- dihafnium sulfide (P63/mmc), +0.5% biaxial strain in the (11-20) plane: PET-OMat-S (machine-learned potential) E(ε) − E(0) 0.743 meV atom⁻¹, avg. in-plane stress (+ = tension) 1.198 GPa
- InCrV2O8 (C2/m), -3% biaxial strain in the (001) plane, other dimensions held: DFT-PBEsol mean distance to the closest neighbouring atom 1.754 Å, shortest V nearest-neighbour distance 1.664 Å, longest V–neighbour distance in the first coordination sphere 1.760 Å
- C (Fd-3m), -2% biaxial strain in the (001) plane: DFT-PBE theoretical bandgap energy 3.89 eV; vs experiment: unstrained C (diamond, Fd-3m): band gap = 5.5 eV
- AgCu3V4O12 (Immm): DFT-r2SCAN net magnetic moment μ 0.00 μB/atom